DFT results

Task: estimate the DFT-PBEsol result for the (10-11) surface of TiCo6Sn6 (P6/mmm) (8.0 Å film) (remark: doubtful).
Answer: magnetic moment per atom 0.10 μ_B/atom

Task: estimate the hybrid DFT (HSE06) result for a (110)-oriented MgZrRhZn surface (F$\bar{4}$3m) (9.1 Å thick film).
Answer: mean density of states in a window of roughly ±0.2 eV centred on E$_{F}$ 0.536 states/eV per atom

Task: estimate the SOGGA result for a substitutional iridium impurity at the aluminum site (Ir$_{Al}$) in A15 V$_{3}$Al (sublattice concentration 1/8) (remark: doubtful).
Answer: M$_{tot}$ per cell 0.001 μB

Q: What does optB88-vdW give for a substitutional arsenic impurity at the sulfur site (As$_{S}$) (site 4 of 4) in Hf$_{3}$ZrS$_{8}$ (C2/m) (doped with 6.25% arsenic)?
A: The calculated gap between the highest occupied and lowest unoccupied levels is 0.000 eV.

Q: What does hybrid DFT (HSE06) give for a (111)-oriented fluorite CeO$_{2}$ surface (9.3 Å thick film)?
A: The ionization potential is 7.22 eV.
When CeO2 (Fm-3m) is measured, the ionisation energy is 7.7 eV (film, (111) face, photoelectron spectroscopy).

Task: estimate the PET-OMat-S (machine-learned potential) result for Sc$_{2}$IrPt$_{3}$ (R$\bar{3}$m).
Answer: bulk modulus 185 GPa

Task: estimate the DFT (r2SCAN) result for a neutral sulfur vacancy (V$_{S}$) in Sc$_{4}$InS$_{2}$ (Cmcm) (28-atom simulation cell).
Answer: mean density of states in a window of roughly ±0.4 eV centred on E$_{F}$ 0.647 states/eV per atom

Task: estimate the DFT-PBEsol result for a substitutional silver impurity at the strontium site (Ag$_{Sr}$) in Sr$_{2}$Cu$_{3}$O$_{5}$ (Cmmm) (sublattice concentration 1/8).
Answer: mean density of states in a window of roughly ±0.4 eV centred on E$_{F}$ 0.298 states/eV per atom

Q: What does DFT (r2SCAN) give for a substitutional silver impurity at the copper site (Ag$_{Cu}$) in K$_{2}$CuP (Cmcm) (sublattice concentration 1/8)?
A: The substitution energy is 0.00 eV.

Q: What does DFT-PBEsol give for FeBiO$_{4}$ (I4$_{1}$md)?
A: The magnetic moment per atom is 0.51 μ_B/atom.

Q: What does DFT (LDA) give for Cd4SeSTe2 (Pm, No. 6) (remark: doubtful: it includes the strain energy of another functional's geometry)?
A: The mixing energy relative to Cd$_{2}$SeTe and Cd$_{2}$STe in the R3m structure is 0.171 meV per atom.

Task: estimate the HSE06+D3(BJ) result for a 2D slab of HfSeTe (Pm) (thickness 1 layer) (remark: doubtful).
Answer: calculated smallest direct gap 0.341 eV